Computed values

r2SCAN run on SnPb3Se3Te (P4mm, #99), (110) facet, film thickness 12.6 Å finished: surface formation energy = 0.19 J m-2
r2SCAN run on Au3Cu (Pm-3m), Ga substituting for Cu, 12.5% Ga finished: DOS within ~0.4 eV of E_F = 0.294 states/eV per atom
PBEsol run on CuAl2-type Cr2B, F atom occupying a B lattice site, 1-in-8 replacement finished: substitutional energy = 3.51 eV
PBE0 run on HfCl2Br2 (P2/c, #13) finished: calculated largest energy gap near the Fermi level = 5.235 eV, calculated ε(lowest unoccupied) − ε(highest occupied) = 5.235 eV
PET-OMat-S (machine-learned potential) run on BiMg2Li2As (P-4m2, #115), In atom occupying a Mg lattice site, 1-in-8 replacement finished: substitutional energy = 1.13 eV
PBEsol run on RhCoCa3O6 (R-3c, #167) (remark: doubtful: the run may have ended in a false, metastable or unconverged electronic or spin state) finished: DOS within ~0.4 eV of E_F = 0.448 states/eV per atom, spin polarization near the Fermi level = -57.50 %
HSE12 run on Ba2GaSnAs (P21/m), (010) surface, 6.9 Å film (remark: doubtful: it includes the strain energy of another functional's geometry) finished: surface formation energy = 0.69 J m-2
mBEEF run on MgScNi (Cmcm), (001) surface, 3.8 Å film finished: DOS within ~0.2 eV of E_F = 0.853 states/eV per atom
vdW-DF run on MgBaO2 (Pnma, #62), (001) facet, film thickness 18.0 Å finished: calculated E_gap = 3.01 eV
r2SCAN run on YTiF6 (Fm-3m) finished: spin polarization near the Fermi level = 100 %, largest atomic spin magnetic moment = 0.780 Bohr magnetons
MACE-MPA-0 (machine-learned potential) run on Rh2TbGe2 (I4/mmm, #139) finished: cell volume per atom = 17.8 Å³/atom [experimental value: volume = 17.43 Å³/atom (diffraction)]
LDA run on AlMnCrTi (F-43m, #216) finished: DOS within ~0.2 eV of E_F = 1.345 states/eV per atom, ⟨v_F⟩ = 1.731 10⁵ m/s, spin polarization near the Fermi level = -30.11 %, largest atomic spin magnetic moment = 2.052 Bohr magnetons
r2SCAN run on Sr2Pt3AgSb4 (C222), Ba substituting for Sr, 1 in 6 finished: DOS within ~0.4 eV of E_F = 0.366 states/eV per atom
HSE06 run on Sn2Ni8Sb (Immm, #71), neutral vacancy on the Sn sublattice, 33-atom cell, μ_i = μ_i(pure element) (remark: doubtful: it includes the strain energy of another functional's geometry) finished: defect formation enthalpy ΔH_f = 3.80 eV
r2SCAN run on GaPt3Ba3 (P-1, #2), La atom occupying a Ba lattice site (next to 2 Ga and 6 Pt), 1-in-12 replacement finished: DOS within ~0.4 eV of E_F = 0.447 states/eV per atom
EAM (force field) run on Cu2NiCo2 (I4mm, #107) finished: cell volume per atom = 11.3 Å³/atom